First-principles data

Compound; Space group; Case; expt.; Functional; Remark; Result
Sn2Ge7Si3; P3m1; -; -; HSE06; -; computed band gap 0.0 eV
SnSiO4; P2; -; -; PBEsol; doubtful; hole mass (harmonic mean over directions) 5.039 m_e
MgZnO2; R3m; at 3 GPa; -; PBE; -; "lowest optical phonon at the zone centre (negative if imaginary) 116.8 cm⁻¹; mean electronic relative permittivity 3.789"
ZrRu3C; Pm-3m; shear strain of +3% between the [001] and [110] directions; -; optB88-vdW; -; "density of states within about 0.2 eV of the Fermi level 0.328 states/eV per atom; energy relative to the unstrained cell 5.128 meV/atom; shear stress 3.967 GPa"
NbSiC2; P63mc; -; -; optB88-vdW; -; density of states within about 0.2 eV of the Fermi level 0.424 states/eV per atom
Mg2Zn3Te5; Imm2; -; -; mBJ; -; computed band gap 2.8 eV
zinc-blende GaAs; F-43m; +2% biaxial strain in the (001) plane; unstrained GaAs (F-43m): band gap 1.42 eV (298 K, direct); r2SCAN; -; computed band gap 0.6 eV
Ni5CoSn2; Amm2; P = 5 GPa; -; LDA; -; computed band gap 0.0 eV
HfO2; P42/nmc; -; HfO2 (phase not stated): electronic permittivity 4 (refractive index squared); LDA; -; mean electronic relative permittivity 5.043
rock-salt TlBr; Fm-3m; on the lattice of TlI; unstrained TlBr (Pm-3m): smallest direct gap 3.05 eV (optical); PBEsol0; -; computed smallest direct gap 3.729 eV
In2PSb; P-4m2; shear strain of +3.6% between the [100] and [001] directions; -; r2SCAN; doubtful: the gap is so narrow that the bands may be crossed or inverted; computed smallest direct gap 0.104 eV
W2MoGe2Si4; Cm; -; -; MACE-MPA-0 (machine-learned potential); -; "shear modulus (Hill average) 167.6 GPa; Young's modulus (Hill average) 408.0 GPa"
Mg2SSe; Cm; -; -; r2SCAN; -; mean distance from the Mg site to its 4 nearest neighbours 2.510 Å
TmLa6VNi2; P4/mbm; -; -; PBE; -; "lattice constant a 12.28 Å; lattice constant c 3.750 Å"
NbTa3Si4; Pmmm; -; -; LAK; -; density of states within about 0.2 eV of the Fermi level 0.344 states/eV per atom
Al3P2As; P3m1; -1% uniaxial strain along [0001]; -; GFN1-xTB (tight binding); -; volume 21 Å³/atom
Pt3Pd2Ni2; R3m; on the lattice of Co3Pd2Ni2; -; PBE; -; "mean distance to the nearest neighbour 2.514 Å; mean distance from the Pt site to its 12 nearest neighbours 2.650 Å"
PbSnI4; R-3m; biaxially strained by +1.5% in the (0001) plane, cell otherwise fixed; -; rev-vdW-DF2; -; "mean distance to the nearest neighbour 3.241 Å; shortest distance from Sn to its first shell of neighbours 3.223 Å; longest distance from Sn to its first shell of neighbours 3.223 Å"
RuFeCoSi; F-43m; -; -; PBEsol; -; energy of formation -0.4 eV/atom
RuIn3; P42/mnm; -; -; PBEsol; doubtful: the gap is so narrow that the bands may be inverted; hole mass (harmonic mean over directions) 0.281 m_e
Laves phase CsBi2; Fd-3m; -; -; AM05+SOC; doubtful: it includes the strain energy of another functional's geometry; energy of formation -0.3 eV/atom
CuAu-ordered GaAlAs2; -; uniaxial [100] strain of +3%; -; LDA; -; "hole mass (harmonic mean over directions) 0.154 m_e; energy relative to the unstrained cell 6.755 meV/atom; uniaxial stress, positive in tension 3.210 GPa"
CuFeSeTe; Pmm2; -; -; PBEsol; -; computed band gap 0.0 eV
Na2LiTe3; Cmcm; -; -; PBEsol+D3(BJ); -; density of states within about 0.4 eV of the Fermi level 0.331 states/eV per atom
L10 PdMn; -; -; volume 14.84 Å³/atom (diffraction); CHGNet 0.3.0 (machine-learned potential); "not the ground state; doubtful: it relaxed to a cell whose proportions differ from the given one's by over 8%"; volume 15 Å³/atom
CuPt-ordered Ga2AsSb; R3m; -; -; PBE; -; "mean distance to the nearest neighbour 2.549 Å; lattice constant a 4.240 Å; lattice constant c 20.78 Å; mean distance from the Ga site to its 4 nearest neighbours 2.598 Å"
C54 TiSi2; Fddd; +1.5% biaxial strain in the (001) plane; unstrained TiSi2 (Fddd): volume 14.14 Å³/atom (diffraction); PBE; -; volume 15 Å³/atom
Al4PAs2Sb; I-42m; -; -; r2SCAN; -; lowest optical phonon at the zone centre (negative if imaginary) 97.83 cm⁻¹
Sr6Ru2ZnO12; C2/m; +2.25% biaxial strain in the (001) plane; -; PBE; -; volume 14 Å³/atom
NiPO4 (nickel(III) phosphate); P3121; -; -; MACE-MPA-0 (machine-learned potential); -; volume 14 Å³/atom
KNbO3 (potassium niobate); Amm2; -; volume 12.94 Å³/atom (diffraction); rSCAN; -; volume 13 Å³/atom
Mg2GeSiO6; Cc; +3.6% uniaxial strain along [010]; -; PBE; -; "hole mass (harmonic mean over directions) 4.381 m_e; energy relative to the unstrained cell 4.078 meV/atom; uniaxial stress, positive in tension 3.212 GPa"